At the EAM (force field) level, AlCu2Pt2 [I4/mmm, tetragonal] (with the lattice vectors of Co2Cu2Al) shows a softest optical mode frequency at q = 0 (negative if unstable) of 84.83 cm-1.

According to r²SCAN, PtIr [Pmma, orthorhombic] (with the lattice vectors of CoPt) (remark: doubtful) has a mean Fermi velocity ⟨vF⟩ of 3.398 10⁵ m/s.

According to r²SCAN, Al5Ga [P-6m2, hexagonal] has a calculated bandgap energy of 0.0 eV.

At the ωB97X level, B2NAs [P-4m2, tetragonal] (P = 5 GPa) shows a calculated minimum direct energy gap of 5.570 eV.

At the PBEsol level, Ga7P4As2Sb [R3m] shows a calculated bandgap energy of 0.0 eV.

At the r²SCAN level, ordered Cd0.5Zn0.5S [I-42d, tetragonal] shows an E_form of -0.9 eV/atom.

At the PBEsol level, Zn4Pd2LaCa3 [C2, monoclinic] shows a volume of 21 Å^3/atom.

At the r²SCAN level, Sc2LaO4I [P4/mmm, tetragonal] shows a volume of 17 Å^3/atom.

According to r2SCAN+rVV10+SOC, NbRuMo4 [Cmmm] has a density of electronic states g(E) within roughly 0.2 eV on either side of the Fermi level of 0.814 states/eV per atom.

According to HSE06, CuO [P42/mmc] (+4.5% biaxial strain in the (100) plane) has a volume of 11 Å^3/atom. In the lab, unstrained CuO (C2/c) shows a volume of 10.13 Å³/atom (diffraction).

According to Hartree-Fock, BiAsSe3 [R3m, rhombohedral] (P = 3 GPa) has a calculated bandgap energy of 4.9 eV.

At the r2SCAN+rVV10 level, MnFe3B2 [Fmm2, orthorhombic] shows a volume of 9 Å^3/atom.

According to SG4, ZrGeO4 [Cmmm] (+1.5% biaxial strain in the (001) plane, other dimensions held) has a strain-induced change in total energy of 6.332 meV/atom and an avg. in-plane stress (+ = tension) of 6.351 GPa.

According to rMS-RPBEl, Heusler Co2FeSn [Fm-3m] has an E_form of -0.2 eV/atom.

According to PBEsol, ScMoFe4 [F-43m] has a magnetization M of 0.8 μB/atom.

According to M05-2X, CsNaMg2As2 [P4mm] has a calculated bandgap energy of 3.3 eV.